First-principles data

- Li2Mn3GeO6 (P31m): r²SCAN+U density 3.93 g/cm³, energy above competing phases 45 meV/atom
- rhodium vanadium oxide (RhV2O5) (P1, triclinic): r²SCAN+U (remark: the magnetic order is undecided) magnetic moment 0.38 μB per atom
- GaCrMoTe4 (P-1): r²SCAN+rVV10 (remark: the magnetic order is undecided) largest atomic moment 3.50 μB, magnetisation 0.20 T, size of the spin polarisation at Fermi level 54 %
- Sc2W intermetallic (P4/nmm, tetragonal): r2SCAN computed band gap 0.00 eV
- zirconium oxide (ZrO2) (C2/m, monoclinic): HSE06 computed least direct gap 6.29 eV, computed band gap with spin-orbit coupling 6.03 eV; vs lab value: ZrO2 (monoclinic, P21/c): smallest direct gap 5.3 eV (electron energy loss spectroscopy); ZrO2 (phase not stated): band gap 5.8 eV (gate oxide)
- strontium tungsten germanide (SrW5Ge3) (P-1, triclinic): r2SCAN density 11.66 g/cm³, energy above competing phases 95 meV/atom, cohesive energy 6.02 eV/atom, states at Fermi level 0.37 per eV per atom
- hafnium vanadium nitride (Hf2VN4) (P63/mmc, hexagonal): r2SCAN volume 11.6 Å³ per atom
- barium nickel carbide (BaNi2C2) (Cmmm, orthorhombic): r2SCAN formation energy -0.02 eV per atom
- Ruddlesden-Popper Ba3Zr2S7 (P42/mnm, tetragonal): r²SCAN+rVV10 shear modulus 24 GPa, Young's modulus 65 GPa; vs lab value: Young's modulus 69 GPa (nanoindentation of a single crystal)
- PtSi2P4 (C2/m), no spin: r²SCAN+rVV10 density 4.68 g/cm³, cohesive energy 4.67 eV/atom
- InZrSbO6 (P21, monoclinic): r²SCAN+rVV10 density 6.59 g/cm³, energy above competing phases 33 meV/atom, cohesive energy 5.60 eV/atom
- tantalum iridium indium boride (TaIr12In3B2) (R3m, rhombohedral): r2SCAN magnetic moment 0.00 μB per atom